Simulation summary

Compound & Space group & Functional & Volume [Å³ per atom] & experimental value \\
\hline
MgO5Te2 & Pbcn & DFT (r2SCAN) & 14.6 & volume = 14.44 Å³/atom (295 K, diffraction) \\
La6Si2Zn & Immm & revTPSS & 29.1 & - \\
Ir5Ta4 & I4/mmm & DFT (r2SCAN) & 15.8 & - \\
Fe3O8Sr2 & P-1 & DFT (r2SCAN) & 12.7 & - \\
cubic strontium stannate & - & DFT (r2SCAN) & 13.4 & SrSnO3 (Pnma): volume = 13.07 Å³/atom (diffraction) \\
Zn(N3)2 & C2 & r²SCAN+rVV10 & 13.5 & - \\
GeY2 & Cmcm & r²SCAN+rVV10 & 26.3 & - \\
pyrite-type nickel diselenide & - & DFT (r2SCAN) & 18.3 & volume = 17.65 Å³/atom (diffraction) \\
Fe3O8 & R-3 & r²SCAN+U & 10.8 & - \\
CaGdPd2As2 & Pmn21 & DFT (r2SCAN) & 19.7 & - \\
Ga2Se2Te & I41md & r²SCAN+rVV10 & 28.3 & volume = 28.26 Å³/atom (diffraction) \\
BaLi2O4Pb & I-42m & DFT (r2SCAN) & 14.5 & - \\
β-potassium chromate & - & DFT (r2SCAN) & 16.5 & volume = 16.84 Å³/atom (diffraction) \\
RbPbIO6 & P6322 & r²SCANh & 17.8 & - \\
rubidium trimolybdate & C2/c & r²SCANh & 17.6 & - \\
Ca2PCl & R-3m & DFT (r2SCAN) & 25.4 & - \\